Computed values

r2SCAN meta-GGA predicts that Ca2IrPdN (P4/mmm, tetragonal) has a quadrupole coupling size (N) of 1.92 MHz and a highest NQR line (N) of 1.44 MHz.

r2SCAN+U gives CaV4O4(PO4)4 (P-1, triclinic) an elastic constant (C11) of 202 GPa, an elastic constant (C12) of 63.4 GPa, an elastic constant (C13) of 72.0 GPa, an elastic constant (C22) of 217 GPa, an elastic constant (C23) of 75.9 GPa and an elastic constant (C33) of 193 GPa.

r2SCAN meta-GGA gives BaSr14Mg (Amm2, orthorhombic) (remark: metallic, and in good metals electrons carry most of the heat) a bulk over shear modulus of 2.14, a longitudinal sound speed of 2.70 km/s, a transverse sound speed of 1.45 km/s, a mean sound speed of 1.62 km/s, a Debye temperature of 127 K and a minimum lattice thermal conductivity of 0.22 W/(m K).

r2SCAN meta-GGA predicts that NdAuIn (P-62m, hexagonal) has a mean Bader basin volume (Nd) of 20.8 Å³, a mean Bader basin volume (Au) of 28.5 Å³ and a mean Bader basin volume (In) of 23.7 Å³.

r2SCAN meta-GGA predicts that Hf(Se2O5)(SeO4) (Cc, monoclinic) has an elastic constant (C46) of 5.6 GPa.

r2SCAN+rVV10 predicts that C5HN7 (P21/c, monoclinic) has a nearest neighbours (H–N) of 1.03 Å, a nearest neighbours (N–N) of 1.12 Å and a nearest neighbours (C–N) of 1.15 Å.

r2SCAN meta-GGA gives CeMgTl (P-62m) a volume of 27.9 Å³ per atom. Experiment gives CeMgTl (P-62m) a volume of 27.32 Å³/atom (diffraction).

r2SCAN meta-GGA predicts that EuCrO4(OH) (P21/c) has an elastic constant (C44) of 36.7 GPa, an elastic constant (C55) of 27.8 GPa, an elastic constant (C66) of 30.7 GPa, an elastic constant (C15) of 3.3 GPa, an elastic constant (C25) of 6.7 GPa and an elastic constant (C35) of 0.8 GPa.